Simulation summary

| Formula | Space group | Case | Functional | Atomic volume [Å3/atom] | measured |
|---|---|---|---|---|---|
| YAgAu2 | I4/mmm | - | MACE-MPA-0 (machine-learned potential) | 20.8 | - |
| orthorhombic ordered In$_{0.4}$Al$_{0.6}$As$_{0.4}$Sb$_{0.6}$ | Imm2 | - | HSE06 | 28.8 | - |
| orthorhombic Mg$_{2}$CdSc$_{6}$Zn$_{3}$ | Cmmm | - | PET-MAD-S 1.6 (machine-learned potential) | 20.5 | - |
| SiP | C2/m | +3% uniaxial strain along [010] | r2SCAN+D3(BJ) | 20.6 | unstrained SiP (Cmc21): volume 20.64 Å³/atom (293 K, diffraction) |